DFT results

GFN1-xTB (tight binding) predicts that GeSi6C (P3m1) has a volume per atom of 19.5 Å³ per atom. evGW0@r2SCAN predicts that tetragonal SiS2 (I-42d) (-1.6% biaxial strain in the (001) plane) has a calculated band gap of 4.68 eV. DFT-PBEsol gives CaLaAgSeTe2 (Cmcm) an E_form of -1.29 eV/atom. DFT-r2SCAN predicts that KHO (Cmc21) has a frequency of the lowest Γ-point optical mode (negative values denote imaginary frequencies) of 66.64 cm-1, a mean electronic dielectric constant ε_∞ of 2.366 and a long-wavelength index of refraction (isotropic average) of 1.538. In the lab, KHO (orthorhombic) shows a refractive index of 1.497 (at 589 nm, greatest principal value). DFT-r2SCAN predicts that Mn2Ge (I4/mmm) (remark: doubtful) has a volume per atom of 15.3 Å³ per atom. DFT-r2SCAN predicts that CdRh2In (Fm-3m) has an E_form of -0.39 eV/atom. BLYP predicts that Ca2AlSbO6 (C2/m) (remark: doubtful: it includes the strain energy of another functional's geometry) has an E_form of -2.60 eV/atom. DFT-r2SCAN gives C15 TaV2 (Fd-3m) a volume per atom of 14.9 Å³ per atom. When it is measured, the volume is 15.29 Å³/atom (diffraction). vdW-DF3-opt2 predicts that TaZn3 (Pm-3m) has a volume per atom of 14.6 Å³ per atom. DFT (LDA) predicts that Sc2GeSb2Te7 (P-3m1) (-1% biaxial strain in the (0001) plane) has a calculated band gap of 0.00 eV. DFT-r2SCAN gives rocksalt scandium mononitride (uniaxial ε_[111] = +4.5%, ε_⊥ = 0) (remark: without LO-TO splitting) a highest Γ-point phonon frequency of 256 cm-1. Experimentally, ScN (Fm-3m) has a highest zone-centre phonon of 340.7 cm⁻¹ (film, spectroscopic ellipsometry). RS-DDH predicts that AgBC4N4 (silver tetracyanoborate) (P-43m) (uniaxial ε_[111] = +2.25%, ε_⊥ = 0) has a calculated minimum vertical band gap of 8.339 eV. r2SCAN-L predicts that ZrMo2SiC4 (P3m1) has a calculated band gap of 0.00 eV. AM05 gives InGa2As3 (C2221) (remark: doubtful: it includes the strain energy of another functional's geometry) an E_form of -0.29 eV/atom. DFT-HSE06 predicts that ordered Si0.5Ge0.5 (Fmmm) (at a pressure of 3 GPa) has a calculated minimum vertical band gap of 0.682 eV. TASK gives L12 Au3Cu (-1.5% uniaxial strain parallel to [111]) a density of states within about 0.2 eV of the Fermi energy of 0.303 states/eV per atom and a mean carrier speed at the Fermi energy of 9.685 10⁵ m/s. GFN1-xTB (tight binding) gives SnGeSi (P3m1) (+2% biaxial strain in the (0001) plane) a volume per atom of 26.7 Å³ per atom. rev-vdW-DF2 gives Ir6Al2B (Fm-3m) (remark: doubtful: it includes the strain energy of another functional's geometry) an E_form of -0.36 eV/atom. DFT-r2SCAN gives ordered Ga0.2Al0.8P (I-4m2) (remark: without LO-TO splitting) a highest Γ-point phonon frequency of 485 cm-1. PET-MAD-S 1.6 (machine-learned potential) gives CdAl4As4S (R3m) (remark: without LO-TO splitting) a highest Γ-point phonon frequency of 453 cm-1. DFT-HSE06 gives wurtzite cadmium telluride (P63mc) (at a pressure of 4 GPa) a volume per atom of 32.5 Å³ per atom. In experiments on CdTe (F-43m) at ambient pressure, the volume is 34.01 Å³/atom (diffraction). vdW-DF3-opt2 predicts that Si3C (Imm2) has a volume per atom of 15.0 Å³ per atom. DFT-r2SCAN gives MgCoMn3O8 (P63mc) (remark: not the ground state) a volume per atom of 10.1 Å³ per atom. AM05 predicts that SrIr2In2 (I4/mmm) has an E_form of -0.24 eV/atom.